We ran GW (G0W0@PBEsol) on HfZrO4 [Cmmm] (+2% uniaxial strain along [001]) and found that its calculated E_gap is 5.24 eV.
We ran EAM (force field) on Fe1 Ni1 Pt2 [P2/m, No. 10] and found that its mean atomic volume is 12.6 Å^3/atom.
When Ca1 Mg4 Sr1 [P6_3mc, No. 186] is calculated with GGA-PBEsol, the lattice parameter along the a axis is 6.309 angstrom, the cell length c is 10.10 angstrom, the ρ is 2.146 g/cm^3, the mean distance to the closest neighbouring atom is 3.286 angstrom, the minimum first-shell coordination distance d_min of Mg is 3.117 angstrom and the maximum first-shell Mg–neighbour separation r_max is 3.192 angstrom.
We ran GGA-PBEsol on Co2 Mo1 Ta1 [Cmmm, No. 65] ([001], [100] shear strain component = +2.4%) and found that its calculated E_gap is 0.00 eV.
We ran SevenNet-l3i5 (machine-learned potential) on Ge1 Ni1 Si1 [P6_3/mmc, No. 194] and found that its formation enthalpy is 0.20 eV per atom.
When Mo1 S3 Se1 W1 [P3m1, No. 156] (uniaxial [1-100] strain of +1.5%) is calculated with PBE+D3(BJ), the reciprocal of the direction-averaged inverse hole effective mass is 0.775 mₑ, the strain energy Es is 2.592 meV atom⁻¹ and the tension-positive uniaxial stress is 3.155 GPa.
We ran GGA-PBE on In4 S3 Se1 [Pm, No. 6] (remark: doubtful: it relaxed to a cell whose proportions differ from the given one's by over 8%) and found that its electron effective mass is 0.38 mₑ.
We ran PBE+D3(BJ) on Cu1 Mg4 O5 [I4/m, No. 87] and found that its magnetization M is 0.07 μ_B/atom.
We ran PBE+U on NaBiTi2O6 [R3] and found that its mean atomic volume is 12.2 Å^3/atom.
When NbAsO5 (niobium oxide arsenate) [P4/nmm, No. 129] is calculated with MACE-MPA-0 (machine-learned potential), the compression modulus is 84 GPa.
When Ba1 Hf1 O2 [R3m, No. 160] is calculated with SevenNet-0 (machine-learned potential), the mean atomic volume is 20.5 Å^3/atom.
We ran RPBE on Al3 N4 Y1 [Cmmm, No. 65] and found that its calculated E_gap is 1.81 eV.
When Ge1 Si1 Ti2 [Pmmm, No. 47] (+1% isotropic strain within the (001) plane) is calculated with GGA-PBE, the density of electronic states g(E) within roughly 0.2 eV on either side of the Fermi level is 0.600 states/eV per atom and the direction-averaged in-plane stress σip (positive for tension) is 2.139 GPa.
We ran PW91 on ZrN [P63/mmc] and found that its density of electronic states g(E) within roughly 0.2 eV on either side of the Fermi level is 0.276 states/eV per atom and its Fermi-surface average of vF is 4.565 10⁵ m/s.
We ran GGA-PBEsol on YSc2N3 [P-3m1] and found that its mean atomic volume is 12.2 Å^3/atom.
We ran rVV10 on Mo2 S3 Te1 [P3m1, No. 156] (uniaxial [11-20] strain of -0.5%) and found that its mean atomic volume is 20.2 Å^3/atom.
When Ca1 La4 Se8 Zn1 [I-4, No. 82] is calculated with GGA-PBE, the electron effective mass is 0.27 mₑ.
When δ′-Ti2N [I41/amd] is calculated with GGA-PBEsol, the density of electronic states g(E) within roughly 0.2 eV on either side of the Fermi level is 0.414 states/eV per atom.
We ran r²SCAN on K1 Li1 N2 Sn1 [P-4m2, No. 115] (-1% isotropic strain within the (100) plane) and found that its calculated Eg (direct) is 1.032 eV.
When As2 Cl2 In1 Ta1 [Pm, No. 6] (+0.8% isotropic strain within the (001) plane) is calculated with PBE+D3(BJ), the lattice parameter along the a axis is 6.046 angstrom, the unit-cell parameter b is 3.646 angstrom, the cell length c is 7.085 angstrom, the ρ is 5.507 g/cm^3, the mean distance to the closest neighbouring atom is 2.549 angstrom and the minimum first-shell coordination distance d_min of As is 2.469 angstrom.
When HgZn5S6 [Pm] is calculated with PET-OMat-S (machine-learned potential) (remark: without LO-TO splitting), the highest phonon wavenumber at q = 0 (without LO–TO splitting) is 326 cm-1.
We ran PET-OMat-S (machine-learned potential) on cubic PbTiO3 [Pm-3m] (remark: without LO-TO splitting) and found that its highest phonon wavenumber at q = 0 (without LO–TO splitting) is 461 cm-1. Experiment gives PbTiO3 (tetragonal perovskite, P4mm) a highest zone-centre phonon of 626.8 cm⁻¹ (ceramic, 300 K, unpolarised Raman).
When Cu1 In2 O6 Sn1 [P-6m2, No. 187] (pressure: 20 GPa) is calculated with r2SCAN+rVV10, the highest spin moment of any atom is 0.727 μB.
When Ag3 Li1 O2 [Ibam, No. 72] (+2% biaxial strain parallel to (001), zero out-of-plane strain) is calculated with SevenNet-l3i5+D3(BJ) (machine-learned potential), the strain energy Es is 5.638 meV atom⁻¹ and the direction-averaged in-plane stress σip (positive for tension) is 3.075 GPa.
We ran PET-OMAD-S (machine-learned potential) on Ge1 Hf1 Si3 Ti3 [Pm, No. 6] (remark: without LO-TO splitting) and found that its highest phonon wavenumber at q = 0 (without LO–TO splitting) is 438 cm-1.
We ran PBE+D3(BJ) on TaSe2 (tantalum diselenide) [R-3m, No. 166] (fixed TaS2 cell) and found that its basal-plane ρλ is 9.427 10⁻¹⁶ Ω m² and its ρ × λ parallel to the c axis is 26.10 10⁻¹⁶ Ω m².
We ran LDA on Co1 H3 Sn1 [Cmcm, No. 63] and found that its mean atomic volume is 9.4 Å^3/atom.
When cotunnite hafnium oxide [Pnma, No. 62] (pressure: 1.5 GPa) is calculated with GGA-PBE, the lowest zone-center optical phonon frequency (negative if imaginary) is 79.52 cm-1, the ⟨ε∞⟩ is 5.655 and the long-wavelength index of refraction (isotropic average) is 2.378. In the lab, HfO2 (phase not stated) at ambient pressure shows an electronic permittivity of 4 (refractive index squared) and a refractive index of 2.08 (at 480 nm).
We ran r2SCAN+rVV10 on IrCu2Al6 [P2/m] and found that its density of electronic states g(E) within roughly 0.2 eV on either side of the Fermi level is 0.312 states/eV per atom.
When Bi2 O6 Sn1 Zn1 [R3, No. 146] (uniaxial [11-20] strain of +1.5%) is calculated with GGA-PBEsol, the mean atomic volume is 13.4 Å^3/atom.
We ran PBE+D3(BJ) on Al1 B7 N6 P2 [Pm, No. 6] and found that its mean atomic volume is 11.7 Å^3/atom.
We ran PET-OMAD-S+D3(BJ) (machine-learned potential) on Ga7P4Sb3 [Cm] (Cm order with 57% unlike pairs) and found that its formation enthalpy is -0.21 eV per atom.